Computed values

MACE-MPA-0 (machine-learned potential) predicts that YGa$_{2}$ intermetallic (P6/mmm) has a lowest optical phonon frequency at Γ (imaginary shown as negative) of 39.04 1/cm.

DFT (PBEsol) predicts that CdCrTe2 (Cm) (remark: not the ground state) has an E$_{f}$ of 0.0 eV per atom.

DFT (PBE) gives Sn3SiC4 (Amm2) (Imm2 order) (remark: doubtful) an ε$_{s}$ of 13.

Stillinger-Weber (force field) gives Cd₈SSeTe₆ (Pmm2) ((100) in-plane biaxial strain of -1%) an atomic volume of 31 Å3/atom.

DFT (PBEsol) gives matlockite PbFCl (-4.5% uniaxial strain parallel to [001]) a mean lateral strain ε$_{lat}$ of 1.742 %.

DFT (PBE) gives the molybdenum tungsten sulfide Mo$_{3}$WS$_{8}$ (Pmm2) (under biaxial strain of +1.6% in the (010) plane) (remark: doubtful) a m$_{e}$* of 0.65 m_e.

r²SCAN+rVV10 predicts that AlBN$_{2}$ (P3m1) (remark: doubtful) has a density of states N(E) averaged over approximately E$_{F}$ ± 0.4 eV of 0.086 states/eV per atom.

PBEsol+SOC predicts that MgTe (magnesium telluride) (P6$_{4}$22) has a calculated band gap of 1.6 eV. As measured, MgTe (F-43m) has a band gap of 3.67 eV (2 K).